DFT results

HSE06 predicts that elpasolite NaK2AlF6 has a calculated energy band gap of 9.28 eV. HSE06 predicts that In2Al3As3P2 (Imm2, No. 44) has a calculated direct gap Eg,dir of 1.912 eV. LDA gives Rb2YScSe4 (P2/m) (+2.4% uniaxial strain along [001], other dimensions held) a calculated energy band gap of 1.45 eV. PBEsol predicts that Li2NaNbSe4 (I-42m, No. 121) has an electron effective mass m* of 1.00 mₑ. r2SCAN predicts that Y2PtSi (Amm2, No. 38) has a density of states N(E) averaged over approximately EF ± 0.2 eV of 0.580 states/eV per atom, an average Fermi velocity of 3.304 10⁵ m/s, a polarization-averaged intraband plasma energy of 2.829 eV and a direction-averaged ρλ of 23.62 10⁻¹⁶ Ω m². MACE-MPA-0 (machine-learned potential) gives W5Mo4 (C2/m, No. 12) an atomic volume of 15.9 Å³ per atom. HSE06 gives AcScSeO6 (P312, No. 149) (cell parameters taken from AcScTeO6) a calculated energy band gap of 3.72 eV. PBEsol predicts that SrCaAuZn (Amm2, No. 38) (remark: without LO-TO splitting) has a highest optical phonon frequency at Γ of 167 cm⁻¹. PET-OMAD-S (machine-learned potential) predicts that Zr6Zn2AlIn3 (I4mm, No. 107) has an elastic stiffness constant C44 of 78.32 GPa, a Poisson's ratio from the Hill-averaged bulk and shear moduli of 0.302, a polycrystalline P-wave velocity of 4.692 km s⁻¹, a polycrystalline transverse sound velocity of 2.501 km s⁻¹ and a Debye temperature from elastic constants of 308.3 K. r2SCAN gives Mo2RhCo (Pmmm, No. 47) an atomic volume of 13.6 Å³ per atom. HSE06 gives Ca2GaSn (P4/mmm) an enthalpy of formation of -0.50 eV/atom. r2SCAN gives MgAlIn2 (I-4m2, No. 119) ((001) biaxial strain, ε = -3%) a minimum optical phonon frequency ω_min at the Γ point (imaginary modes negative) of 77.65 cm⁻¹. LDA predicts that SiO2 (Cc, No. 9) (remark: doubtful: it includes the strain energy of another functional's geometry) has an enthalpy of formation of -3.03 eV/atom. Experiment gives it a formation enthalpy of -3.135 eV/atom (298.15 K, assessed thermochemical data). GAM gives CPb3 (P3m1, No. 156) an enthalpy of formation of 0.92 eV/atom. MS-PBEl predicts that Mg4Sb2O (I4/mmm) has an electron effective mass m* of 0.24 mₑ. HSE06 gives HfZrAl (P63/mmc, No. 194) an elastic stiffness constant C33 of 201.7 GPa, an elastic stiffness constant C44 of 71.72 GPa, a Poisson's ratio from the Hill-averaged bulk and shear moduli of 0.264, a polycrystalline P-wave velocity of 4.931 km s⁻¹, a polycrystalline transverse sound velocity of 2.793 km s⁻¹ and a Debye temperature from elastic constants of 339.5 K.